Calculated properties

Cu-In-Bi compound Cu2In3Bi2 in No. 12, fixed Cu2In3Sn2 cell
functional: DFT (PBEsol)
calculated band gap: 0.0 eV

Mg2Hg2SSe3 in No. 160
functional: PET-MAD-S 1.6 (machine-learned potential)
shear modulus (Hill average): 15.83 GPa
Young's modulus (Hill average): 42.91 GPa
elastic constant C11: 74.21 GPa
elastic constant C12: 38.40 GPa
elastic constant C13: 33.96 GPa
elastic constant C33: 83.01 GPa

Cu2HgSiSeTe3 in No. 1
functional: DFT (PBEsol)
density: 6.436 g/cm³
mean distance to the nearest neighbour: 2.477 Å
lattice constant a: 7.206 Å
lattice constant b: 7.240 Å
lattice constant c: 8.515 Å
mean distance from the Cu site to its first shell of neighbours: 2.729 Å

Eu2H3Cl in No. 164, under biaxial strain of +1.6% in the (0001) plane
functional: GAM
net moment: 2.3 μB/atom

Pt-Co-Sn compound Pt5Co2Sn in No. 139
functional: MACE-MPA-0 (machine-learned potential)
lowest optical phonon at the zone centre (negative if imaginary): 62.74 cm⁻¹

CrVF6 in R-3, on the lattice of CrMoF6
functional: DFT (PBEsol)
largest spin moment on one atom: 2.914 μB

rhombohedral ScCuO2, under biaxial strain of +4.5% in the (0001) plane
functional: r²SCAN-L
volume: 14 Å³/atom
measured: unstrained ScCuO2 (R-3m): volume 12.75 Å³/atom (diffraction)

C2H12F6N6Ti in No. 12, under 8 GPa
functional: HSE06+D3(BJ)
remark: without LO-TO splitting
top optical phonon: 3736 cm-1

RbLiH2Br2Cl2 in No. 5
functional: DFT-LDA
hole mass (harmonic mean over directions): 1.592 m_e

Fe-Pt-Pd-Ni compound Fe2PtPdNi4 in No. 123
functional: PBEsol+SOC
density of states within about 0.2 eV of the Fermi level: 0.807 states/eV per atom
largest spin moment on one atom: 3.009 μB
largest orbital moment on one atom, in size: 0.075 μB

calcium tungsten manganese phosphide CaWMnP2 in No. 119, uniaxial [100] strain of +2%
functional: DFT (PBEsol)
net moment: 0.5 μB/atom

Hf3S4Te2 in No. 12
functional: optB86b-vdW
calculated band gap: 0.0 eV